DFT results

LAK run on Ni1 Pt1 (space group Pm-3m, No. 221) (remark: doubtful: it includes the strain energy of another functional's geometry) finished: E − E(P2) = 174.5 meV/atom
PBEsol run on Pd2 Se1 Te1 (space group P-6m2, No. 187), at 2 GPa finished: volume strain εV = -2.537 %
PET-OMAD-S (machine-learned potential) run on LiCuS (space group F-43m) (remark: without LO-TO splitting) finished: top zone-centre optical mode = 387 cm⁻¹
PBEsol run on Cd1 Hg1 Te2 (space group P-4m2, No. 115), at 1 GPa finished: a-axis lattice constant = 4.570 Å, lattice constant c = 6.445 Å, ρ_calc = 7.010 g/cm³, mean nearest-neighbour (NN) spacing = 2.794 Å, shortest center-to-vertex distance in the Hg coordination polyhedron = 2.800 Å, first-shell Hg bond distance (max.) = 2.800 Å
r²SCAN run on Re1 W1 (space group Cmmm, No. 65), -1% biaxial strain in the (100) plane finished: N(E) within ~0.2 eV of EF = 0.737 states/eV per atom, mean Fermi velocity ⟨vF⟩ = 7.607 10⁵ m/s, strain energy = 4.775 meV/atom, mean biaxial stress (tension positive) = -5.068 GPa
PET-OMat-S (machine-learned potential) run on Cd2AsBr (space group R3m) finished: c44 = 3.87 GPa
PBEsol0 run on Al1 Ga2 O6 Sc1 (space group R3, No. 146), -3% biaxial strain in the (0001) plane finished: computed direct gap Eg,dir = 7.187 eV
r²SCAN run on PbSnSeTe (space group R3m) (remark: doubtful: it includes the strain energy of another functional's geometry) finished: formation enthalpy = -0.45 eV/atom
HSE06@PBE run on bulk Janus 3R-MoSSe, +3% uniaxial strain along [11-20], other dimensions held finished: computed band-gap energy = 1.11 eV; vs measured: MoSSe (Janus 1H monolayer, P3m1): optical gap = 1.75 eV (monolayer, 77 K, photoluminescence)
r²SCAN run on Ge1 O6 Si2 (space group C222, No. 21), -0.8% biaxial strain in the (001) plane finished: average volume per atom = 14.4 Å³ per atom
LDA run on MgZnAsI (space group P3m1) finished: lowest optical-branch frequency at the BZ center (negative for an imaginary mode) = 26.42 cm⁻¹
PBE+U run on NiSnO2Cl2, sheet, +0.75% uniaxial strain along a shortest lattice vector finished: net spin moment = 0.33 μB per atom
PBE run on Al1 Ga1 In1 Sb3 (space group Imm2, No. 44) finished: computed direct gap Eg,dir = 0.248 eV
PBEsol run on GeSi2C2Sn (space group Imm2) finished: a-axis lattice constant = 3.110 Å, lattice constant b = 11.40 Å, lattice constant c = 4.980 Å, ρ_calc = 5.106 g/cm³, mean nearest-neighbour (NN) spacing = 2.043 Å, shortest center-to-vertex distance in the Ge coordination polyhedron = 2.451 Å
PBE run on As2 Cd3 I2 Mn1 (space group P3m1, No. 156), -1% uniaxial strain along [1-100] (remark: doubtful) finished: N(E) within ~0.2 eV of EF = 0.082 states/eV per atom, spin polarization near the Fermi level = -39.56 %
r²SCAN run on InGa2Al2P5 (space group Cm) finished: mean P-site bond distance (CN = 4) = 2.404 Å
SevenNet-0 (machine-learned potential) run on HfZr2TiO8 (space group Cm), -1.2% uniaxial strain along [100] finished: average volume per atom = 13.9 Å³ per atom
HSE06@PBE run on NaAsF6 (space group R-3) finished: computed band-gap energy = 7.52 eV
optB88-vdW run on Hf2 N5 Ta3 (space group R-3m, No. 166) (remark: doubtful: it includes the strain energy of another functional's geometry) finished: formation enthalpy = -1.39 eV/atom
HSE06@PBE run on Cd2 Hg1 S3 (space group Imm2, No. 44), -0.75% biaxial strain in the (001) plane finished: computed band-gap energy = 1.45 eV
revPBE run on NbW2MoSi8 (space group P2/m) finished: N(E) within ~0.4 eV of EF = 0.208 states/eV per atom
PBE run on Hg1 Te2 Zn1 (space group P3m1, No. 156) (remark: doubtful: it includes the strain energy of another functional's geometry) finished: formation enthalpy = -0.28 eV/atom
PET-OMat-S (machine-learned potential) run on Ni7 Ru1 Si4 (space group P-3m1, No. 164) (remark: without LO-TO splitting) finished: top zone-centre optical mode = 393 cm⁻¹
PBE run on thortveitite-type In2Ge2O7 (space group C2/m, No. 12), at 3 GPa finished: computed direct gap Eg,dir = 1.942 eV; vs measured: In2Ge2O7 (C2/m) at ambient pressure: band gap = 4.43 eV